{"formula": "ordered Cd₀.₅Hg₀.₅S", "sg": "Pna2₁", "case": "(001) biaxial strain, ε_∥ = +1.5%, ε_⊥ = 0", "xc": "PBEsol+D3(BJ)", "calculated E_g (direct) [eV]": 0.209}
{"formula": "Cd₂Hg₄S₃Se₃", "sg": "P3m1", "xc": "PET-MAD-S 1.6+D3(BJ) (machine-learned potential)", "ΔH_f [eV per atom]": -0.42}
{"formula": "PbBi₂HfO₆", "sg": "R3", "xc": "v2-sregTM", "effective mass of electrons [mₑ]": 0.90}
{"formula": "gamma-TeO₂", "case": "+6.75% shear, axes [010] and [100]", "experimental value": "unstrained TeO2 (alpha-TeO2 (paratellurite), P41212): smallest direct gap = 3.79 eV (powder, diffuse reflectance spectroscopy)", "xc": "PBEsol", "calculated E_g (direct) [eV]": 2.944}
{"formula": "Eu2CuH6", "sg": "P-3m1", "xc": "PBEsol", "net magnetic moment μ [μ_B/atom]": 1.48}
{"formula": "MnCd₂", "sg": "P4/mmm", "xc": "PET-OMat-S (machine-learned potential)", "remark": "not the ground state", "K_0 [GPa]": 45}
{"formula": "ordered MgSe₀.₅Te₀.₅", "sg": "Pmn2₁", "case": "Pm site ordering, fraction of unlike pairs = 50%", "xc": "HSE06", "remark": "doubtful: a label or description may not fit the structure that was computed", "calculated energy band gap [eV]": 2.83}
{"formula": "Be₄ZnSe₅", "sg": "I-4m2", "xc": "r2SCAN", "volume [Å^3/atom]": 18.3}
{"formula": "V₂GaB", "sg": "P6₃/mmc", "xc": "r2SCAN+SOC", "volume [Å^3/atom]": 12.3}
{"formula": "PdNi₂Sn", "sg": "P4/mmm", "xc": "PBEsol", "mean density of states in a window of roughly ±0.2 eV centred on E_F [states/eV per atom]": 0.595, "average v_F [10⁵ m/s]": 1.691}
{"formula": "Zr₄In₂AlGa", "sg": "Cmmm", "case": "(001) biaxial strain, ε = -2%", "xc": "r2SCAN", "calculated energy band gap [eV]": 0.00}
{"formula": "C₁₈H₁₀Cl₂O₂Te₂", "sg": "P-1", "xc": "HSE06+D3(BJ)", "calculated energy band gap [eV]": 1.47}
{"formula": "MoFe₃", "sg": "Pm-3m", "xc": "MS-B86bl", "mean density of states in a window of roughly ±0.2 eV centred on E_F [states/eV per atom]": 0.663, "average v_F [10⁵ m/s]": 4.061, "spin polarization near the Fermi level [%]": -30.97, "largest atomic spin magnetic moment [μ_B]": 0.830}
{"formula": "ordered Sn₀.₁₈₇₅Ge₀.₇₅Si₀.₀₆₂₅", "sg": "R3m", "case": "(0001) biaxial strain, ε_∥ = +1.6%, ε_⊥ = 0", "xc": "HSE06", "calculated energy band gap [eV]": 0.00}
{"formula": "GdCu₂O₄", "sg": "I4₁/a", "xc": "vdW-DF-cx+U", "net magnetic moment μ [μ_B/atom]": 1.12}
{"formula": "HgCd₆Se₅Te₂", "sg": "R3m", "xc": "PET-MAD-S 1.6 (machine-learned potential)", "ΔH_f [eV per atom]": -0.64}
{"formula": "InGa₂BAs₄", "sg": "P-4m2", "xc": "r2SCAN", "ρ [g/cm^3]": 5.421, "average nearest-neighbor distance [angstrom]": 2.372, "a-axis length [angstrom]": 3.894, "c [angstrom]": 11.41, "average distance from the As site to its 4 nearest neighbors [angstrom]": 2.419}
{"formula": "Cr₃Mg₄Al₄", "sg": "Cm", "case": "fixed Cr₃Al₄In₄ cell", "xc": "r2SCAN", "average nearest-neighbor distance [angstrom]": 2.852, "average distance from the Mg site to its 12 nearest neighbors [angstrom]": 2.964}
{"formula": "Ga₂Al₄AsP₅", "sg": "P3m1", "xc": "PBEsol", "effective mass of electrons [mₑ]": 0.33}
{"formula": "InGaAl₃Sb₅", "sg": "Cm", "case": "(001) biaxial strain, ε = +1.6%", "xc": "r2SCAN+rVV10", "remark": "doubtful", "effective mass of electrons [mₑ]": 0.07}
{"formula": "VCu₇", "sg": "Fm-3m", "xc": "r2SCAN+rVV10", "mean density of states in a window of roughly ±0.2 eV centred on E_F [states/eV per atom]": 0.436, "spin polarization near the Fermi level [%]": -2.47, "largest atomic spin magnetic moment [μ_B]": 2.254}
{"formula": "Fe₇Ni", "sg": "Pmmm", "xc": "PBEsol", "mean density of states in a window of roughly ±0.2 eV centred on E_F [states/eV per atom]": 1.187, "spin polarization near the Fermi level [%]": -9.61, "Hill shear modulus [GPa]": 83.26, "aggregate Young's modulus Y (VRH) [GPa]": 217.1, "largest atomic spin magnetic moment [μ_B]": 2.585, "ν_H": 0.304}
{"formula": "Cu₂Sn₂P₃Sb", "sg": "C2", "xc": "MACE-MPA-0 (machine-learned potential)", "K_0 [GPa]": 55}
{"formula": "Cu₅Al₄", "sg": "I4/mmm", "xc": "HSE06", "remark": "doubtful: it includes the strain energy of another functional's geometry", "ΔH_f [eV per atom]": -0.15}
{"formula": "CoAu₆In₂", "sg": "C2/m", "xc": "OFR2", "net magnetic moment μ [μ_B/atom]": 0.20}
{"formula": "BaVO₂H", "sg": "P4/mmm", "case": "fixed SrVO₂H cell", "xc": "PBEsol", "mean density of states in a window of roughly ±0.4 eV centred on E_F [states/eV per atom]": 0.440, "largest atomic spin magnetic moment [μ_B]": 0.843}
{"formula": "Cd4MgHgBe2Te8", "sg": "Imm2", "case": "+1.2% shear strain between [001] and [010]", "xc": "PBE0", "calculated E_g (direct) [eV]": 2.338}
{"formula": "TaTcIrAl", "sg": "P4₂/mmc", "xc": "PBEsol", "volume [Å^3/atom]": 14.7}
{"formula": "B8 MgTe", "experimental value": "MgTe (F-43m): band gap = 3.6 eV", "xc": "MN12-L", "calculated E_g (direct) [eV]": 3.327}
{"formula": "GaS", "sg": "R-3m", "case": "[11-20] axis strained uniaxially by -1.2%", "experimental value": "unstrained GaS (P63/mmc): volume = 21.57 Å³/atom (diffraction)", "xc": "LDA", "volume [Å^3/atom]": 20.8}
{"formula": "RuPt2NiAl4", "sg": "Cmmm", "case": "+2% biaxial strain in the (010) plane", "xc": "MS2", "mean density of states in a window of roughly ±0.2 eV centred on E_F [states/eV per atom]": 0.456}
{"formula": "HfTa2Mn3", "sg": "P4/mmm", "xc": "r2SCAN", "remark": "doubtful: the cells may be in different spin or electronic states, so their differences needn't come from the stated change", "mean density of states in a window of roughly ±0.4 eV centred on E_F [states/eV per atom]": 0.683}